DFT results

Task: estimate the r²SCAN+rVV10 result for RbCdSF (space group P63mc).
Answer: volume 25 Å³ per atom

Task: estimate the r2SCAN result for ZnAl2GeN4 (space group I-42m).
Answer: volume 11 Å³ per atom

Task: estimate the r²SCAN+rVV10 result for hexagonal palladium monotelluride.
Answer: volume 21 Å³ per atom
Experiment gives PdTe (P63/mmc) a volume of 21.17 Å³/atom (diffraction).

Q: What does r²SCAN+rVV10 give for Zn3AsTe2 (space group P1)?
A: The volume is 25 Å³ per atom.

Task: estimate the r²SCAN+rVV10 result for Ti6Re2Os3Hg5 (space group P4/mmm).
Answer: volume 17 Å³ per atom

Task: estimate the r2SCAN result for Ti4Ta4C7 (space group R3m) (no spin).
Answer: volume 11 Å³ per atom

Q: What does rev-vdW-DF2 give for W2Te3 (space group C2/m)?
A: The volume is 25 Å³ per atom.

Q: What does r²SCAN+rVV10 give for KBa2BiI2 (space group P4/mmm)?
A: The volume is 40 Å³ per atom.

Q: What does r2SCAN give for Li2Ta7C6N2 (space group C2/m)?
A: The volume is 11 Å³ per atom.

Task: estimate the HSE06 result for gallium(III) antimonide.
Answer: volume 29 Å³ per atom

Task: estimate the r2SCAN result for TaRu4Al3 (space group P4/mmm).
Answer: volume 14 Å³ per atom

Task: estimate the HSEsol result for AgAl27Sn14Te14 (space group P1).
Answer: volume 29 Å³ per atom